First-principles data

Experiment gives CaCl2 (Pnnm) a band gap of 10.5 eV (single crystal, XPS and quantum yield). PBE+D3 gives CaCl2 (calcium chloride) in Fm-3m a computed minimum direct energy gap of 4.853 eV. PBEsol gives δ-HAlO2 in Pmn2_1 (+3% biaxial strain in the (001) plane, other dimensions held) an E_strain of 16.28 meV atom⁻¹ and a mean biaxial stress (tension positive) of 11.89 GPa. PET-OMAD-S (machine-learned potential) gives AlB2-type zirconium diboride (at 10 GPa) (remark: without LO-TO splitting) a highest-frequency Γ mode without LO–TO splitting of 787 1/cm. When unstrained BaF2 (fluorite, Fm-3m) is measured, the band gap is 10.59 eV (low temperature). HSE06@PBE gives BaF2 in Fm-3m (on the lattice of PbF2) a computed energy gap of 9.41 eV. PBEsol gives Au4Al3Ga5 in P-43m a near-Fermi-level density of states (DOS, window half-width ≈ 0.4 eV) of 0.301 states/eV per atom, a highest Γ-point phonon frequency of the simulation cell of 259.8 1/cm and a ΔE_mix vs. Fm-3m AuGa2 and Fm-3m AuAl2 of 5.386 meV atom⁻¹. PET-OMAD-S (machine-learned potential) gives CaSr2Bi2 in P-3m1 a G_VRH of 12.76 GPa, an isotropic Young's modulus in the Voigt–Reuss–Hill (VRH) scheme of 33.39 GPa, a C11 of 47.17 GPa, a C12 of 25.59 GPa, a C13 of 20.12 GPa and a C33 of 38.56 GPa. Experiment gives BaSnO3 (cubic, Pm-3m) at ambient pressure a shear modulus of 99.9 GPa (ceramic, 298 K, about 95% dense) and a Young's modulus of 244 GPa (ceramic, 298 K, about 95% dense). PBE predicts that cubic BaSnO3 in Pm-3m (at 10 GPa) has a G_VRH of 106.4 GPa, an isotropic Young's modulus in the Voigt–Reuss–Hill (VRH) scheme of 268.0 GPa, a C11 of 340.0 GPa, a C12 of 108.1 GPa and a C44 of 100.5 GPa. In experiments on unstrained MgS (NaCl type, Fm-3m), the density is 2.66 g/cm³. PBEsol predicts that rock-salt MgS in Fm-3m (+1% uniaxial strain along [001]) has a density of 2.678 g/cm^3, an average nearest-neighbor distance of 2.585 Å, a min. S–1NN distance of 2.585 Å, a longest S bond length in the first coordination shell of 2.616 Å and an average transverse strain of -0.206 %. LDA gives AuIn2 in Fm-3m (+1.6% biaxial strain in the (001) plane) a near-Fermi-level density of states (DOS, window half-width ≈ 0.2 eV) of 0.344 states/eV per atom and an avg. Fermi velocity vF of 11.46 10⁵ m/s. As measured, unstrained SnS2 (CdI2 type, berndtite, P-3m1) has a band gap of 2.2 eV. GW (G0W0 from PBE) predicts that 2H-tin disulfide (+1.6% biaxial strain in the (0001) plane) has a computed energy gap of 1.76 eV. Experimentally, TaB2 (P6/mmm) has a volume of 8.98 Å³/atom (diffraction). PBEsol gives AlB2-type tantalum diboride in P6/mmm a volume of 9.1 Å³/atom. Experimentally, MgF2 (P42/mnm) has a highest zone-centre phonon of 515 cm⁻¹ (polarized Raman scattering at room temperature). PBEsol gives rutile magnesium fluoride in P4_2/mnm (remark: without LO-TO splitting) a highest-frequency Γ mode without LO–TO splitting of 500 1/cm. r2SCAN0 gives half-Heusler ZrCoSb a computed minimum direct energy gap of 3.418 eV. LDA gives NiWMoAl in F-43m a ΔEf of 0.08 eV atom⁻¹. PET-OMAD-S (machine-learned potential) gives CsK3I4 in Pm-3m a ΔEf of -1.58 eV atom⁻¹. When Na (Im-3m) is measured, the volume is 37.98 Å³/atom (78 K, diffraction). r2SCAN predicts that Na in Im-3m has a volume of 37.7 Å³/atom.